Computed values

PBE0 gives ZrI3 [Pmmn] a formation energy per atom of -1.16 eV/atom. Measurements on ZrI3 (phase not stated) find a formation enthalpy of -397.48 kJ/mol (298 K).
BEEF-vdW gives cementite (iron carbide) a formation energy per atom of 0.10 eV/atom. Experiment gives Fe3C (Pnma) a formation enthalpy of 21 kJ/mol (cementite).
HSE06+D3 gives rock-salt titanium carbide [Fm$\bar{3}$m] a formation energy per atom of -1.06 eV/atom. When it is measured, the formation enthalpy is -43.9 kcal/mol, or -0.952 eV/atom (cubic face-centered).
DFT-PBE gives orthorhombic aluminum oxychloride (AlOCl) [Pmmn] a formation energy per atom of -2.35 eV/atom. Measurements on it find a formation enthalpy of -794.8 kJ/mol (powder, 298 K, solution calorimetry).
DFT-HSE06 gives alpha-ThSi2-type lanthanum disilicide [I4$_{1}$/amd] a formation energy per atom of -0.70 eV/atom. When it is measured, the formation enthalpy is -183 kJ/mol (298 K).
r2SCAN0 predicts that minium (red lead) has a formation energy per atom of -1.10 eV/atom. When it is measured, the formation enthalpy is -172.4 kcal/mol (291 K).
PBE0 predicts that cubic niobium carbide has a formation energy per atom of -0.66 eV/atom. When NbC (Fm-3m) is measured, the formation enthalpy is -33.3 kcal/mol, or -0.722 eV/atom.
RPBE predicts that rock-salt rubidium bromide has a formation energy per atom of -1.77 eV/atom. Measurements on RbBr (Fm-3m) find a formation enthalpy of -394.6 kJ/mol, or -2.045 eV/atom (cubic, 298 K).
SCAN predicts that demicheleite-(Cl) (bismuth sulfochloride) has a formation energy per atom of -0.68 eV/atom. When it is measured, the formation enthalpy is -207.5 kJ/mol (powder, 298 K, decomposition pressure measurements).
HSE06+D3 gives tetragonal Fe$_{2}$Ge$_{3}$ [P$\bar{4}$c2] a formation energy per atom of 0.08 eV/atom.
HSEsol predicts that orthorhombic lithium metasilicate (Li$_{2}$SiO$_{3}$) [Cmc2$_{1}$] has a formation energy per atom of -2.69 eV/atom. Experiment gives Li2SiO3 (Cmc21) a formation enthalpy of -1648.1 kJ/mol (298 K).
vdW-DF-cx predicts that orthorhombic Ag$_{2}$GeS$_{3}$ [Cmc2$_{1}$] has a formation energy per atom of -0.21 eV/atom. When it is measured, the formation enthalpy is -198 kJ/mol (298 K, EMF).